Compound	Symmetry	Case	Theory	Atomic volume [A^3/atom]	experiment
Pt1 S4 Se2 Sn2	C2/m, #12	(100) plane strained biaxially by -0.5%	rVV10	23.3	-
Al4 Pt1 Rh3	P4/mmm, #123	-	MACE-MPA-0 (machine-learned potential)	13.8	-
SrSnO3 (strontium tin oxide)	Cmcm, #63	-0.8% strain applied along the [100] axis	DFT-r2SCAN	13.2	unstrained SrSnO3 (Pnma): volume 13.07 Å³/atom (diffraction)
GaAl2N3	I4/mmm	-0.8% biaxial strain in the (001) plane	DFT-r2SCAN	8.6	-
CuAl2-type Ta2Ni	-	(001) plane strained biaxially by +1.5%	r2SCAN+SOC	15.7	unstrained Ta2Ni (I4/mcm): volume 15.55 Å³/atom (diffraction)
As1 Nb1 P2 Ta2	Amm2, #38	-3% strain applied along the [001] axis	TM	15.9	-
Ni1 Ru1 V1	P-6m2, #187	-	optB86b-vdW	12.5	-
CaC2-type barium dioxide	-	-1% strain applied along the [100] axis	DFT-r2SCAN	16.5	unstrained BaO2 (I4/mmm): volume 16.52 Å³/atom (diffraction)
In1 Mg2 Sr1	F-43m, #216	-	DFT-PBEsol	26.3	-
Br1 F1 Pb1	P2_1/m, #11	-	rVV10	27.2	Br1 F1 Pb1 (P4/nmm): volume 22.10 Å³/atom (diffraction)
As2 Sb1 Sc6 Se3	C2/m, #12	-	HISS+SOC	21.0	-
As6 Ga5 In1	Pmm2, #25	-	PET-OMat-S (machine-learned potential)	24.7	-
Ta2ZnC	R3m	-	DFT-PBEsol	14.0	-
Al	Pm-3n	-	PET-OMat-S (machine-learned potential)	16.8	Al (Fm-3m): volume 16.41 Å³/atom (diffraction)
Ba1 F6 W1	Fm-3m, #225	-	DFT-PBEsol	23.2	-
Sr2GeO4 (strontium orthogermanate)	I4/mmm, #139	(001) plane strained biaxially by +1.5%	DFT-r2SCAN	13.3	-
Pd5 Sn7	I4mm, #107	-4.5% strain applied along the [100] axis	DFT-r2SCAN	20.9	-
As1 Ba1 Hg1 Na1	F-43m, #216	-	DFT-HSE06	29.4	-
Ga1 In5 Sb6	C222, #21	-	PET-MAD-S 1.6 (machine-learned potential)	33.9	-
Co1 O3 V1	Cmcm, #63	-	PET-OMat-S (machine-learned potential)	14.5	-
Hf1 Ni1 Rh2	P4/mmm, #123	-	DFT-HSE06	14.2	-
Ge1 Hf3 O8	I-42m, #121	-	DFT-HSE06	10.8	-
Ba2CdIn	Fm-3m	-	PET-OMAD-S (machine-learned potential)	36.4	-
Al2 Bi1 Sb1	P-4m2, #115	-	DFT-PBEsol	30.5	-